We ran DFT (PBEsol) on LuRuB (space group P-62m, #189) (-2% biaxial strain in the (0001) plane) and found that its volume is 13.4 Å³/atom.

We ran AM05 on cubic CsPbBr<sub>3</sub> (-0.75% biaxial strain in the (001) plane) and found that its volume is 41.6 Å³/atom. Measurements on unstrained CsPbBr3 (Pm-3m) find a volume of 40.45 Å³/atom (diffraction).